r²SCAN+rVV10 gives NbHfSr2O6 in P4/mmm an electronic density of states near the Fermi level (within about 0.2 eV) of 0.285 states/eV per atom.
DFT (PBEsol) gives Ni3LiNa2O6 in P-1 (ε_biax = -4.5% in the (010) plane, all other strains zero) a magnetization M of 0.25 μB per atom.
DFT-LDA predicts that ordered Hf0.25Ti0.75Si0.75Ge0.25 in Pm has a mean atomic volume of 15.1 Å^3/atom.
DFT (PBE) predicts that HgZnSTe in Pmm2 (+0.8% biaxial strain in the (001) plane) has a softest optical mode frequency at q = 0 (negative if unstable) of 31.02 1/cm.
PET-MAD-S 1.6 (machine-learned potential) predicts that SnNiRuSi in Pmn21 ((100) biaxial strain, ε = +2.4%) has a mean atomic volume of 15.9 Å^3/atom.
rev-vdW-DF2 gives NbSe2 (niobium diselenide) in R-3m (at the lattice parameters of NbS2) an electronic density of states near the Fermi level (within about 0.2 eV) of 0.572 states/eV per atom and an average Fermi velocity of 5.095 10⁵ m/s.
RPBE predicts that CoFe4 in Fmmm (uniaxial strain ε = +3% along [100]) has an electronic density of states near the Fermi level (within about 0.2 eV) of 0.763 states/eV per atom, a spin polarisation near the Fermi level of 2.56 % and a highest spin magnetic moment among all atomic sites of 2.467 μB.
DFT (PBE) gives Sm2Fe15Ga2C3 in R-3m an E_f of -0.11 eV atom⁻¹.
PET-OMAD-S (machine-learned potential) predicts that a sheet of W2Se3S (-1% biaxial strain in its plane) has a strain energy per atom of 3.301 meV per atom and an average in-plane stress σ2D (+ tensile, − compressive) of -1.767 N/m.
DFT (PBE) gives an ultrathin sheet of PtSn2S2Se4 (in-plane strain: +1.6%, biaxial) a CBM depth below vacuum of 4.94 eV.
HSE06 hybrid DFT predicts that an ultrathin sheet of GeSb2SeTe3 has a calculated smallest direct gap of 0.734 eV.
MACE-MPA-0 (machine-learned potential) predicts that a sheet of SiTe2 has a softest optical mode frequency at q = 0 (negative if unstable) of 81.69 1/cm.
DFT (PBE) predicts that LaYLu2O6 in Pm (+2% uniaxial strain along [100]) has a calculated band gap of 3.55 eV.
PBE+U predicts that Ba3CoVO7 in Aea2 has an a-axis length of 5.597 Å, a b-axis lattice constant of 5.597 Å and a c-axis length of 22.39 Å.
PBE+D3 predicts that Al3AsSb2 in P3m1 (-2% biaxial strain in the (10-10) plane) has a calculated band gap of 0.34 eV.
DFT-LDA gives ZnGeO2 in P4mm (at the lattice parameters of PtGeO2) an electron band mass of 0.53 m_0.
r2SCAN meta-GGA gives ordered Hf0.5Zr0.5GeO4 in I-4 an electron band mass of 0.87 m_0.
DFT (PBEsol) gives an ultrathin sheet of GeBiSbSe4 (in-plane strain: -1.2%, biaxial) (remark: doubtful) an E_vac − E_VBM of 5.51 eV.
PET-OMat-S (machine-learned potential) predicts that Pt3Pd in Pmmm (remark: without LO-TO splitting) has a highest-frequency Γ mode without LO–TO splitting of 192 1/cm.
DFT (PBEsol) gives ordered Ta0.5Nb0.5As0.25P0.75 in C2 (uniaxial strain ε = -1% along [010]) an a-axis length of 4.747 Å, a b-axis lattice constant of 11.25 Å, a c-axis length of 4.747 Å, a mass per unit volume of 9.376 g/cm3, a ⟨dNN⟩ of 2.519 Å and a shortest P–neighbor distance in the first coordination shell of 2.500 Å.
PET-MAD-S 1.6 (machine-learned potential) gives ScYSi2O7 in C2 (uniaxial strain ε = -1% along [100]) a strain energy per atom of 0.886 meV per atom and a uniaxial stress (tension positive) of -2.323 GPa.
DFT (PBEsol) predicts that NbAs (niobium arsenide) in I41md (uniaxial strain ε = +3.6% along [001]) (remark: doubtful: the k-mesh, or the interpolation on it, may be too coarse; without LO-TO splitting) has a highest-frequency Γ mode without LO–TO splitting of 271 1/cm. Experimentally, unstrained NbAs (non-centrosymmetric body-centred tetragonal (NbAs type), I41md) has a highest zone-centre phonon of 268.2 cm⁻¹ (single crystal, 300 K, polarized micro-Raman).
DFT-LDA predicts that Zr2HfSiO8 in Amm2 has an electron band mass of 0.80 m_0.
DFT-LDA predicts that spinel Sc2ZnO4 has an electron band mass of 0.42 m_0.